Computed values

PBE+SOC gives rutile-type rhodium dioxide a near-Fermi-level density of states (DOS, window half-width ≈ 0.2 eV) of 0.602 states/eV per atom.

LDA (VWN) predicts that Zr2Ag (No. 139) (+1.5% (001) biaxial strain) has a near-Fermi-level density of states (DOS, window half-width ≈ 0.2 eV) of 0.591 states/eV per atom and a ⟨v_F⟩ of 4.154 10⁵ m/s.

r2SCAN gives alpha-molybdenum diboride (No. 191) (10 GPa) a near-Fermi-level density of states (DOS, window half-width ≈ 0.2 eV) of 0.453 states/eV per atom and a ⟨v_F⟩ of 6.993 10⁵ m/s.

PBEsol predicts that NiCu2 (No. 71) has a near-Fermi-level density of states (DOS, window half-width ≈ 0.2 eV) of 0.564 states/eV per atom, a ⟨v_F⟩ of 4.687 10⁵ m/s, a modulus of rigidity (Hill average) of 71.26 GPa, an E_Hill of 189.7 GPa, a ν_H of 0.331 and a polycrystalline longitudinal sound velocity of 5.486 km/s.

r2SCAN predicts that D022 TaGa3 has a near-Fermi-level density of states (DOS, window half-width ≈ 0.2 eV) of 0.158 states/eV per atom, a modulus of rigidity (Hill average) of 90.87 GPa, an E_Hill of 224.8 GPa, a C11 of 258.5 GPa, a C12 of 109.8 GPa and a C13 of 69.10 GPa.

r2SCAN predicts that AuIn2 (No. 225) (+2% (111) biaxial strain) has a near-Fermi-level density of states (DOS, window half-width ≈ 0.2 eV) of 0.343 states/eV per atom, a ⟨v_F⟩ of 11.65 10⁵ m/s and a mean in-plane normal stress in the tension-positive convention of 2.132 GPa.

LDA gives AlB2-type zirconium diboride (10 GPa) a near-Fermi-level density of states (DOS, window half-width ≈ 0.2 eV) of 0.098 states/eV per atom, a modulus of rigidity (Hill average) of 273.1 GPa, an E_Hill of 628.3 GPa, a C11 of 668.5 GPa, a C12 of 78.16 GPa and a C13 of 168.5 GPa. Experimentally, ZrB2 (P6/mmm) at ambient pressure has a shear modulus of 220 GPa (ceramic, >95% dense), a C12 of 56.9 GPa (single crystal, 300 K) and a C13 of 120.5 GPa (single crystal, 300 K). Experimentally, ZrB2 (hexagonal, P6/mmm) at ambient pressure has a Young's modulus of 490 GPa (293 K) and a C11 of 568 GPa.

r2SCAN predicts that TiRhIrAl (No. 99) has a near-Fermi-level density of states (DOS, window half-width ≈ 0.2 eV) of 0.718 states/eV per atom, a ⟨v_F⟩ of 3.293 10⁵ m/s, a direction-averaged Drude plasma frequency of 4.367 eV, a basal-plane Drude plasma energy ħω_p of 5.136 eV, a ħω_p,c of 2.108 eV and a product of resistivity and electron mean free path, averaged over directions of 10.60 10⁻¹⁶ Ω m².

LDA gives ordered Zr0.5Hf0.5C (No. 123) (using the ZrTaC2 cell parameters) a near-Fermi-level density of states (DOS, window half-width ≈ 0.2 eV) of 0.138 states/eV per atom.

PBE gives CrB-type calcium monosilicide (4 GPa) a near-Fermi-level density of states (DOS, window half-width ≈ 0.2 eV) of 0.448 states/eV per atom.

LDA gives beta-LiPb a near-Fermi-level density of states (DOS, window half-width ≈ 0.2 eV) of 0.337 states/eV per atom and a ⟨v_F⟩ of 14.14 10⁵ m/s.

r2SCAN predicts that lanthanum platinum borocarbide (No. 139) has a near-Fermi-level density of states (DOS, window half-width ≈ 0.2 eV) of 0.337 states/eV per atom, a direction-averaged Drude plasma frequency of 4.893 eV, a basal-plane Drude plasma energy ħω_p of 4.687 eV, a ħω_p,c of 5.281 eV, a product of resistivity and electron mean free path, averaged over directions of 12.85 10⁻¹⁶ Ω m² and a (ρλ)_ab of 14.14 10⁻¹⁶ Ω m².

PBE gives AuGa2 (Fm-3m) a near-Fermi-level density of states (DOS, window half-width ≈ 0.2 eV) of 0.326 states/eV per atom, a ⟨v_F⟩ of 11.34 10⁵ m/s, a modulus of rigidity (Hill average) of 15.82 GPa, an E_Hill of 44.02 GPa, a C11 of 80.67 GPa and a C12 of 60.77 GPa.

WC predicts that LiNi2Sn (Fm-3m) has a near-Fermi-level density of states (DOS, window half-width ≈ 0.2 eV) of 0.609 states/eV per atom and a ⟨v_F⟩ of 5.345 10⁵ m/s.

MS2 predicts that GaAlSb2 (C222) has a near-Fermi-level density of states (DOS, window half-width ≈ 0.2 eV) of 0.347 states/eV per atom and a ⟨v_F⟩ of 10.68 10⁵ m/s.

revPBE predicts that LaGa2 (P6/mmm) has a near-Fermi-level density of states (DOS, window half-width ≈ 0.2 eV) of 0.543 states/eV per atom and a ⟨v_F⟩ of 4.687 10⁵ m/s.

PBEsol predicts that rock-salt ScP (Fm-3m) (at 16 GPa) has a near-Fermi-level density of states (DOS, window half-width ≈ 0.2 eV) of 0.135 states/eV per atom, a direction-averaged Drude plasma frequency of 3.772 eV and a product of resistivity and electron mean free path, averaged over directions of 27.80 10⁻¹⁶ Ω m².

r2SCAN predicts that AlB2-type tantalum diboride (6 GPa) has a near-Fermi-level density of states (DOS, window half-width ≈ 0.2 eV) of 0.313 states/eV per atom and a ⟨v_F⟩ of 9.178 10⁵ m/s.

r2SCAN gives HfPd2Ga (Fm-3m) (on the lattice of HfPd2Al) a near-Fermi-level density of states (DOS, window half-width ≈ 0.2 eV) of 0.536 states/eV per atom and a ⟨v_F⟩ of 4.695 10⁵ m/s.

PBEsol gives rock-salt ZrC (Fm-3m) a near-Fermi-level density of states (DOS, window half-width ≈ 0.2 eV) of 0.153 states/eV per atom, a ⟨v_F⟩ of 5.600 10⁵ m/s, a modulus of rigidity (Hill average) of 170.9 GPa, an E_Hill of 413.3 GPa, a C11 of 499.0 GPa and a C12 of 105.7 GPa. In experiments on ZrC (Fm-3m), the shear modulus is 173 GPa (face-centred cubic), the Young's modulus is 414 GPa (cubic), the C11 is 472 GPa (rock salt, single crystal) and the C12 is 98.7 GPa (cubic, single crystal, 298 K).

PBEsol predicts that HfNbSi (P3m1) (on the lattice of HfMoSi) has a near-Fermi-level density of states (DOS, window half-width ≈ 0.2 eV) of 0.582 states/eV per atom, a ⟨v_F⟩ of 4.738 10⁵ m/s, a direction-averaged Drude plasma frequency of 4.731 eV, a basal-plane Drude plasma energy ħω_p of 5.056 eV, a ħω_p,c of 4.003 eV and a product of resistivity and electron mean free path, averaged over directions of 11.69 10⁻¹⁶ Ω m².

r2SCAN predicts that B2 RhY (No. 221) (remark: doubtful) has a near-Fermi-level density of states (DOS, window half-width ≈ 0.2 eV) of 0.356 states/eV per atom and a ⟨v_F⟩ of 4.173 10⁵ m/s.

LDA predicts that TaNb2C3 (No. 164) has a near-Fermi-level density of states (DOS, window half-width ≈ 0.2 eV) of 0.335 states/eV per atom.

PBEsol predicts that NiB (Cmcm) (+2% biaxial strain in the (001) plane) has a near-Fermi-level density of states (DOS, window half-width ≈ 0.2 eV) of 0.296 states/eV per atom, a ⟨v_F⟩ of 4.402 10⁵ m/s, a direction-averaged Drude plasma frequency of 4.842 eV, a product of resistivity and electron mean free path, averaged over directions of 11.02 10⁻¹⁶ Ω m², a strain energy per atom of 8.500 meV/atom and a mean in-plane normal stress in the tension-positive convention of 8.460 GPa.

LDA gives CaNi2Si2 (No. 139) a near-Fermi-level density of states (DOS, window half-width ≈ 0.2 eV) of 0.556 states/eV per atom.

r2SCAN predicts that purple plague (AuAl2) (5 GPa) has a near-Fermi-level density of states (DOS, window half-width ≈ 0.2 eV) of 0.288 states/eV per atom, a ⟨v_F⟩ of 11.26 10⁵ m/s, a direction-averaged Drude plasma frequency of 7.787 eV and a product of resistivity and electron mean free path, averaged over directions of 10.00 10⁻¹⁶ Ω m².

r2SCAN gives L12 Ni3Ge (remark: doubtful: the average over energy may be far from the value at the Fermi level itself, and can even change the other way) a near-Fermi-level density of states (DOS, window half-width ≈ 0.2 eV) of 0.574 states/eV per atom and a ⟨v_F⟩ of 1.542 10⁵ m/s.

PBEsol predicts that Heusler HfCu2Al has a near-Fermi-level density of states (DOS, window half-width ≈ 0.2 eV) of 0.302 states/eV per atom, a ⟨v_F⟩ of 7.600 10⁵ m/s, a modulus of rigidity (Hill average) of 55.10 GPa, an E_Hill of 146.9 GPa, a C11 of 192.6 GPa and a C12 of 123.9 GPa.

PBEsol gives TiCu2Al (No. 225) a near-Fermi-level density of states (DOS, window half-width ≈ 0.2 eV) of 0.420 states/eV per atom, a ⟨v_F⟩ of 5.023 10⁵ m/s, a modulus of rigidity (Hill average) of 64.19 GPa, an E_Hill of 168.3 GPa, a C11 of 186.4 GPa and a C12 of 129.3 GPa.

LDA predicts that RuRh (No. 164) has a near-Fermi-level density of states (DOS, window half-width ≈ 0.2 eV) of 0.964 states/eV per atom and a ⟨v_F⟩ of 4.767 10⁵ m/s.

PBEsol predicts that NbMo (No. 221) has a near-Fermi-level density of states (DOS, window half-width ≈ 0.2 eV) of 0.572 states/eV per atom, a ⟨v_F⟩ of 8.624 10⁵ m/s, a modulus of rigidity (Hill average) of 87.60 GPa, an E_Hill of 233.7 GPa, a ν_H of 0.334 and a polycrystalline longitudinal sound velocity of 6.032 km/s.

r2SCAN predicts that VNb2CN2 (No. 139) has a near-Fermi-level density of states (DOS, window half-width ≈ 0.2 eV) of 0.486 states/eV per atom, a direction-averaged Drude plasma frequency of 6.967 eV, a basal-plane Drude plasma energy ħω_p of 8.438 eV, a ħω_p,c of 1.789 eV, a product of resistivity and electron mean free path, averaged over directions of 6.885 10⁻¹⁶ Ω m² and a (ρλ)_ab of 4.711 10⁻¹⁶ Ω m².